Computed values

formula  symmetry  case  functional  result  lab value
Co3Sn2S2  R-3m  -  GGA-PBE  unit cell dimension a 5.386 Å; unit cell dimension c 13.19 Å  a = 5.367, c = 13.17 Å (powder XRD)
dimolybdenum carbide  Pbcn  W_Mo defect, 12.5% W  LDA  unit cell dimension a 4.691 Å; lattice parameter b 5.970 Å; unit cell dimension c 5.149 Å; average distance from the impurity site to the 3 nearest atoms 2.086 Å; relative change in volume per atom 0.100 %  -
LaNbInC  P63mc  Al substituting for In, 25% Al  GGA-PBE  unit cell dimension a 3.330 Å; unit cell dimension c 16.48 Å; average distance from the impurity site to the 15 nearest atoms 3.383 Å; relative change in volume per atom -1.580 %  -
SrYCoO4  I4mm  Ba_Sr defect, 1 in 5  GGA-PBEsol  unit cell dimension a 3.713 Å; unit cell dimension c 11.93 Å; average distance from the impurity site to the 9 nearest atoms 2.673 Å; relative change in volume per atom 1.306 %  -
CrTaS4  P-6m2  Sn_Cr defect, 1 in 4  rev-vdW-DF2  unit cell dimension a 3.297 Å; unit cell dimension c 12.01 Å; average distance from the impurity site to the 6 nearest atoms 2.555 Å; relative change in volume per atom 6.388 %  -
Li4ScNbN4  P2/m  -  GGA-PBEsol  unit cell dimension a 5.387 Å; lattice parameter b 3.168 Å; unit cell dimension c 5.496 Å; density 3.924 g/cm^3; average nearest-neighbour interatomic distance 2.027 Å; cell angle beta (conventional cell) 90.25 °  -
LaB4C2  Amm2  S substituting for C, 1 in 8  GGA-PBE  unit cell dimension a 3.935 Å; lattice parameter b 6.976 Å; unit cell dimension c 5.741 Å; average distance from the impurity site to the 4 nearest atoms 2.583 Å; relative change in volume per atom 13.41 %  -
W4S3O5  Cm  -  PBE+D3(BJ)  unit cell dimension a 10.11 Å; lattice parameter b 5.882 Å; unit cell dimension c 7.185 Å; density 8.716 g/cm^3; average nearest-neighbour interatomic distance 2.124 Å; cell angle beta (conventional cell) 125.7 °  -
Mg2AgZn  Fm-3m  -  GGA-PBE  unit cell dimension a 6.639 Å  -
iron palladium  R-3m  Ag_Pd defect, 25% Ag  GGA-PBE  unit cell dimension a 2.726 Å; unit cell dimension c 13.21 Å; average distance from the impurity site to the 12 nearest atoms 2.716 Å; relative change in volume per atom 1.802 %  -
ordered SnS0.5Se1.5  P2/m  -  r2SCAN+D3(BJ)  unit cell dimension a 6.555 Å; lattice parameter b 3.788 Å; unit cell dimension c 12.34 Å  -
Cs2AgAlCl6  Fm-3m  Ge substituting for Al, 1 in 4  r²SCAN  unit cell dimension a 10.27 Å; average distance from the impurity site to the 6 nearest atoms 2.509 Å; relative change in volume per atom 1.112 %  -
MgBrI  P3m1  -  PBE+D3(BJ)  unit cell dimension a 3.986 Å; unit cell dimension c 6.528 Å; density 4.274 g/cm^3; average nearest-neighbour interatomic distance 2.771 Å; average layer spacing d_avg 6.528 Å  -
Al3BN4  Cmc21  -  r²SCAN  unit cell dimension a 5.988 Å; lattice parameter b 10.35 Å; unit cell dimension c 4.734 Å  -
cubic hafnium(IV) nitride  I-43d  O_N defect, 1 in 16  GGA-PBE  unit cell dimension a 6.721 Å; average distance from the impurity site to the 9 nearest atoms 2.481 Å; relative change in volume per atom 0.442 %  -
CuAu-ordered Ga0.5Al0.5N  P-4m2  Si_N defect, 6.25% Si  GGA-PBE  unit cell dimension a 3.217 Å; unit cell dimension c 4.556 Å; average distance from the impurity site to the 4 nearest atoms 2.277 Å; relative change in volume per atom 5.251 %  -
Al3GaSe4  -  sheet  GGA-PBE  unit cell dimension a 3.789 Å; lattice parameter b 6.563 Å; average nearest-neighbour interatomic distance 2.468 Å; thickness between the outermost atoms 4.907 Å; average distance between Al and its 4 nearest neighbours 2.494 Å  -
ordered In0.75Ga0.25As  P-43m  -  GGA-PBE  unit cell dimension a 6.081 Å  -
In6P5Sb  Pm  -  GGA-PBE  unit cell dimension a 7.448 Å; lattice parameter b 4.286 Å; unit cell dimension c 10.52 Å  -
V2CoNiSi2  P-4m2  Ta substituting for V, 1 in 8  GGA-PBE  unit cell dimension a 3.872 Å; unit cell dimension c 5.483 Å; average distance from the impurity site to the 10 nearest atoms 2.627 Å; relative change in volume per atom 1.717 %  -
MnCoAlSi  F-43m  -  GGA-PBEsol  unit cell dimension a 5.582 Å; density 6.453 g/cm^3; average nearest-neighbour interatomic distance 2.417 Å; minimum atomic pair distance r_min 2.417 Å  -
rutile titania  -  Ge_Ti defect, 1 in 8  GGA-PBE  unit cell dimension a 4.627 Å; unit cell dimension c 2.961 Å; average distance from the impurity site to the 6 nearest atoms 1.934 Å; relative change in volume per atom -0.933 %  -
MoSeTe  Pm  -  r2SCAN+D3(BJ)  unit cell dimension a 6.139 Å; lattice parameter b 3.381 Å; unit cell dimension c 13.49 Å; cell angle beta (conventional cell) 93.27 °  -
Ge2As2Te5  P-3m1  In_Ge defect, 1 in 8  rev-vdW-DF2  unit cell dimension a 4.159 Å; unit cell dimension c 16.62 Å; average distance from the impurity site to the 6 nearest atoms 3.043 Å; relative change in volume per atom 0.155 %  -